We ran r2SCAN on BaAu4Sn4 in C2/m and found that its colour parameter L* is 83, its CIELAB a* (+ red, − green) is -1, its CIELAB b* is 5 and its CIELAB chroma C* is 5.
We ran r2SCAN on the 155Gd Mössbauer spectrum of Gd2Ni3Si5 in Ibam and found that its Gd IS (vs. SmPd3 source) is 0.57 mm/s, its quadrupolar coupling constant at the Gd nucleus is 2.43 mm/s, its Vzz(Gd) is 5.52 ×10²¹ V/m² and its EFG asymmetry (Gd) is 0.72.
When C4H2CdN2O2 in C2/c is calculated with r2SCAN+rVV10, the average volume per atom is 10 Å³/atom. When it is measured, the volume is 10.46 Å³/atom (100 K, diffraction).
When Li4AlAsO6 in C2 is calculated with r2SCAN+SOC, the valence-band spin splitting is 0.00 meV and the conduction band spin-splitting energy is 0.00 meV.
We ran r2SCAN on ScZr11 in P6/mmm and found that its nearest-neighbour Zr–Zr distance is 2.93 Å and its nearest-neighbour Sc–Sc distance is 3.15 Å.
When Nb2PdAl in P4/mmm is calculated with r2SCAN, the niobium 4d occupation number per atom is 4.3, the normalized first moment of the occupied Nb 4d projected density of states about EF is -2.16 eV, the palladium 4d occupation number per atom is 9.2, the normalized first moment of the occupied Pd 4d projected density of states about EF is -3.77 eV, the aluminum 3p occupation number per atom is 2.3 and the normalized first moment of the occupied Al 3p projected density of states about EF is -2.92 eV.
We ran r2SCAN+U+rVV10 on FeUCl6 in C2/m and found that its iron 3d occupation number per atom is 6.2, its barycentre of the filled part of the Fe 3d band referenced to the valence band edge Ev is -4.41 eV, its uranium 6d occupation number per atom is 2.1, its uranium 5f occupation number per atom is 2.8, its barycentre of the filled part of the U 5f band referenced to the valence band edge Ev is -0.84 eV and its chlorine 3p occupation number per atom is 5.4.
When Rb6H5I in C2/m is calculated with r2SCAN+rVV10, the calculated E_gap is 3.8 eV.
We ran r2SCAN+rVV10 on YInSe3 in R3m and found that its Vzz(Y) is 1.72 ×10²¹ V/m², its EFG asymmetry (Y) is 0.00, its Vzz(In) is -4.71 ×10²¹ V/m², its EFG asymmetry (In) is 0.00, its unsigned quadrupole coupling constant (QCC) of In is 88.0 MHz and its highest NQR transition frequency for In is 14.7 MHz.
We ran r2SCAN+U on ZnCoGeO4 in P4122 and found that its zinc 3d occupation number per atom is 9.9, its barycentre of the filled part of the Zn 3d band referenced to the valence band edge Ev is -4.57 eV, its cobalt 3d occupation number per atom is 7.2, its barycentre of the filled part of the Co 3d band referenced to the valence band edge Ev is -2.63 eV, its germanium 4s occupation number per atom is 0.6 and its barycentre of the filled part of the Ge 4s band referenced to the valence band edge Ev is -8.28 eV.
We ran r2SCAN+SOC on MgNiF6 in R-3m and found that its valence-band spin splitting is 0.00 meV, its valence-band spin-splitting coefficient α is 0.00 eV Å, its conduction band spin-splitting energy is 0.00 meV and its spin-splitting coefficient α for conduction electrons is 0.00 eV Å.
When KNaPaF6 in P-3 is calculated with HSE06, the calculated direct band gap is 3.42 eV.
We ran r2SCAN on Ni2AuGa2 in P4/mbm (remark: metallic, and in good metals electrons carry most of the heat) and found that its Pugh's ductility index (B/G) is 3.19, its compressional wave velocity is 4.51 km/s, its vt is 2.12 km/s, its Debye sound velocity vD is 2.39 km/s, its T_Debye is 300 K and its minimum lattice thermal conductivity is 0.87 W/m-K.
We ran r2SCAN+rVV10 on Rb2KAgCl4 in Cmcm and found that its valence-band separation Ev1 − Ev2 is 0.00 eV.
When MnCoAl5 in P4/mmm is calculated with r2SCAN, the on-site magnetic moment m_Mn is 3.48 μ_B and the on-site magnetic moment m_Co is 0.20 μ_B.
We ran r2SCAN on Mg3NbCo8 in P3m1 and found that its mean Bader basin volume V_Bader of Mg is 5.4 Å³, its mean Bader basin volume V_Bader of Nb is 15.8 Å³ and its mean Bader basin volume V_Bader of Co is 15.5 Å³.